First-principles data

According to GGA-PBEsol, Rb2PdTeSe in Imm2 has a softest optical mode frequency at q = 0 (negative if unstable) of 48.63 1/cm, an average ε∞ of 7.044 and a direction-averaged n(0) of 2.654.
At the r2SCAN meta-GGA level, HfYB4 in P6/mmm (1:1 superlattice) shows a resistivity ρ at 300 K of 8.2 μΩ-cm.
According to DFT-LDA, L12 Rh3Nb (remark: without LO-TO splitting) has a highest Γ-point phonon frequency of 221 1/cm.
At the r2SCAN meta-GGA level, Sn2Ru in I4/mcm shows a mean atomic volume of 19.6 Å³ per atom. In the lab, it shows a volume of 19.37 Å³/atom (diffraction).
At the GGA-PBEsol level, Na3AsSe4 in I-43m (lattice fixed to that of Na3PSe4) shows a theoretical E_gap of 0.31 eV.
According to rVV10, Ga3InTe3Se in P3m1 (+0.75% (0001) biaxial strain) has a softest optical mode frequency at q = 0 (negative if unstable) of 16.59 1/cm.
According to r2SCAN meta-GGA, CuLi2AsS4 in I-42m has a mean atomic volume of 19.2 Å³ per atom.
At the r2SCAN meta-GGA level, ZnAl2O4 spinel in Fd-3m shows a maximum zone-centre vibrational frequency of the computational cell of 780.8 1/cm.
According to GGA-PBEsol, Ga4ZnAs4S in R3m has a theoretical min. direct gap of 0.504 eV.
According to HSE06 hybrid DFT, SnPb2MgSe4 in C2/m (at p = 3 GPa) has a theoretical E_gap of 0.53 eV.
According to GGA-PBEsol, CoGeSi in P21/m has a K0 of 153 GPa.
At the GGA-PBEsol level, NiRhP in F-43m shows a ΔHf of -0.68 eV/atom.
At the r2SCAN meta-GGA level, Cu3VY2 in R-3m shows a magnetic moment of 0.63 μ_B/atom.
At the GGA-PBEsol level, ordered InP0.6Sb0.4 in R3m shows a mean atomic volume of 28.9 Å³ per atom.
At the r2SCAN meta-GGA level, Au2Ti2C in R-3m shows a c-axis resistivity scaling figure of merit (ρ0λ) of 26.56 10⁻¹⁶ Ω m².
According to MACE-MPA-0 (machine-learned potential), Sn3NiSr in I4mm has a mean atomic volume of 25.3 Å³ per atom. Experiment gives it a volume of 24.44 Å³/atom (diffraction).
At the r2SCAN meta-GGA level, Zn4SSeTe2 in R3m shows a ΔHf of -0.69 eV/atom.
According to OFR2, AuAgBa2O4 in C2/m has a ΔHf of -1.54 eV/atom.
At the AM05 level, Cu3AgNi in Imm2 shows a density of states within about 0.2 eV of the Fermi energy of 0.444 states/eV per atom.
At the r2SCAN meta-GGA level, Mo3Nb2Hf in Amm2 (lattice fixed to that of TiNb2Mo3) shows a theoretical E_gap of 0.00 eV.
At the r2SCAN meta-GGA level, ZnCdTl2F6 in Fm-3m (lattice fixed to that of Cs2CdZnF6) shows a softest optical mode frequency at q = 0 (negative if unstable) of 26.94 1/cm.
At the HISS level, TlSe-type In0.5Ga0.5Te in I4/mcm (-1% (110) biaxial strain) shows a total energy per atom referenced to zero strain of 1.150 meV atom⁻¹ and an avg. in-plane stress (+ = tension) of -0.609 GPa.
According to GGA-PBEsol, Pt10InGa in C2/m has a K0 of 252 GPa.
At the MACE-MPA-0 (machine-learned potential) level, PtNiY2C in P4/mmm shows a second-order elastic constant C44 of 30.51 GPa, a polycrystalline Poisson's ratio ν (Hill average) of 0.322, a longitudinal acoustic velocity (polycrystalline average) of 4.653 km s⁻¹, a speed of sound (shear waves, polycrystal) of 2.383 km s⁻¹ and a Debye characteristic temperature from elastic data of 303.8 K.